Simulation summary

Task: estimate the MS-PBEl result for TiV2Rh9 (space group P-3m1).
Answer: calculated E_gap 0.0 eV

Task: estimate the HSE result for InGa2AlSb4 (space group P-42m).
Answer: calculated E_gap 0.8 eV

Task: estimate the PBEsol+DMFT result for IrRh2Zn (space group I4/mmm).
Answer: calculated E_gap 0.0 eV

Q: What does PBEsol+SOC give for Gd2Co2Si3Ge3 (space group C2)?
A: The calculated E_gap is 0.0 eV.

Task: estimate the r²SCAN result for montroydite (HgO) (space group Pnma) ((001) in-plane biaxial strain of +2%).
Answer: calculated E_gap 1.6 eV
Experimentally, unstrained HgO (Pnma) has a band gap of 2.2 eV.

Q: What does DD-RSH-CAM+SOC give for BaIBr (space group F-43m)?
A: The calculated E_gap is 6.3 eV.
In the lab, BaIBr (Pnma) shows an optical gap of 5.3 eV (78 K).

Q: What does B3LYP give for Ca2NI (space group P63/mmc) (+3% biaxial strain in the (10-10) plane)?
A: The calculated E_gap is 3.6 eV.

Q: What does WC give for TiIrGe (space group P-6m2) (-0.75% uniaxial strain along [0001])?
A: The calculated E_gap is 0.0 eV.
Experimentally, unstrained TiIrGe (Pnma) has a band gap of 0 eV (a metal, no gap).